Calculated properties

According to rev-vdW-DF2, ordered Sn₁.₅Ge₀.₅O₃ (space group R3) has a cell volume per atom of 16.5 A^3/atom.
At the PET-MAD-S 1.6 (machine-learned potential) level, Sc₃BiS₆ (space group P2₁/m) shows a cell volume per atom of 21.1 A^3/atom.
According to rVV10, ordered ReSe₀.₅Te₁.₅ (space group P1̄) has a cell volume per atom of 25.6 A^3/atom.
According to r2SCAN, thallium arsenic selenide (space group R3m) has a cell volume per atom of 30.1 A^3/atom. Measurements on it find a volume of 28.50 Å³/atom (diffraction).